According to MACE-MPA-0 (machine-learned potential), Ti₄CO (P2/m, monoclinic) has a formation energy from the elements of -1.3 eV/atom.
At the LDA+SOC level, PdSr₂Ge (Amm2, orthorhombic) (remark: doubtful: it includes the strain energy of another functional's geometry) shows a formation energy from the elements of -0.6 eV/atom.
According to LAK, GaAl₃As₂BiSb (Cm, monoclinic) (remark: doubtful: it includes the strain energy of another functional's geometry) has a formation energy from the elements of -0.3 eV/atom.
According to PBEsol, Y₄O (Pm3̄m, cubic) has a formation energy from the elements of -1.1 eV/atom.
At the optB86b-vdW level, HfAg₂MgTe₄ (I4̄2m, tetragonal) (remark: doubtful: it includes the strain energy of another functional's geometry) shows a formation energy from the elements of -0.4 eV/atom.
According to r²SCAN+rVV10, ordered MoSe₀.₅Te₁.₅ (Pm, monoclinic) has a formation energy from the elements of -0.4 eV/atom.
According to PET-OMat-S (machine-learned potential), FePt₂Ir (Pmmm, orthorhombic) (remark: not the ground state) has a formation energy from the elements of -0.1 eV/atom.
According to r²SCAN+rVV10, Sn₂Se₂S (Pm, monoclinic) has a formation energy from the elements of -0.5 eV/atom.
According to r2SCAN, Sc₂CuAgSe₄ (I4̄2m, tetragonal) has a formation energy from the elements of -1.1 eV/atom.
At the WC level, Sn₂Au₂Sr (I4/mmm, tetragonal) shows a formation energy from the elements of -0.6 eV/atom.
According to HSE06, ordered Cs₂CaTe₀.₅S₁.₅ (Cm, monoclinic) has a formation energy from the elements of -1.5 eV/atom.
At the MACE-MPA-0 (machine-learned potential) level, OsNaCsO₄ (I4̄, tetragonal) shows a formation energy from the elements of -1.5 eV/atom.
At the AM05 level, RuWV₄ (Cmmm, orthorhombic) (remark: doubtful: it includes the strain energy of another functional's geometry) shows a formation energy from the elements of -0.2 eV/atom.
At the HSE06 level, HfTiCN (I41md) shows a formation energy from the elements of -1.4 eV/atom.
At the TPSS level, Ni₃RuSi₈ (Pm3̄m, cubic) (remark: doubtful: it includes the strain energy of another functional's geometry) shows a formation energy from the elements of -0.4 eV/atom.
At the r2SCAN level, BiCa₃BrCl₂ (P4/mmm, tetragonal) shows a formation energy from the elements of -2.0 eV/atom.
At the LDA level, ZnPtAgMg (F4̄3m, cubic) shows a formation energy from the elements of -0.5 eV/atom.
According to WC, Ti3NbPd8 (Immm) (remark: doubtful: it includes the strain energy of another functional's geometry) has a formation energy from the elements of -0.6 eV/atom.
According to r2SCAN, HfGe₃O₈ (Cmmm, orthorhombic) has a formation energy from the elements of -2.3 eV/atom.
According to r²SCAN+rVV10, PbFeF₆ (Fm3̄m, cubic) has a formation energy from the elements of -2.4 eV/atom.
At the r2SCAN level, BiAlCaO (P6₃mc, hexagonal) shows a formation energy from the elements of -1.7 eV/atom.
According to MS-PBEl, Ti₆N (Cmmm, orthorhombic) has a formation energy from the elements of -0.5 eV/atom.
At the BEEF-vdW level, Zn₆S₅Se (C2/m, monoclinic) shows a formation energy from the elements of -0.5 eV/atom.
According to WC, ordered Mg₀.₅Zn₀.₅Se (Cm, monoclinic) has a formation energy from the elements of -0.9 eV/atom.
At the RPA@r²SCAN level, AlNiMoTi (F4̄3m, cubic) shows a formation energy from the elements of -0.2 eV/atom.
At the vdW-DF-cx level, Ge₂C₃ (C2/m, monoclinic) (remark: doubtful: it includes the strain energy of another functional's geometry) shows a formation energy from the elements of 0.9 eV/atom.
At the SevenNet-l3i5 (machine-learned potential) level, Zn₂InPdBa (I4mm, tetragonal) shows a formation energy from the elements of -0.4 eV/atom.
At the vdW-DF3-opt1 level, PbFBr (P4/nmm, tetragonal) shows a formation energy from the elements of -1.9 eV/atom.
At the r²SCAN+rVV10 level, HfWS₃Se (P3m1, trigonal) shows a formation energy from the elements of -1.1 eV/atom.
According to r²SCAN+SOC, HfY₂P₃ (P3̄m1, trigonal) has a formation energy from the elements of -1.7 eV/atom.
According to PET-OMat-S (machine-learned potential), rock-salt ScP (Fm3̄m, cubic) has a formation energy from the elements of -1.5 eV/atom. Experiment gives it a formation enthalpy of -343 kJ/mol (298 K, Knudsen effusion at 1767-2209 K).
At the rVV10 level, Ag₇CuS₄ (Cm, monoclinic) shows a formation energy from the elements of 0.0 eV/atom.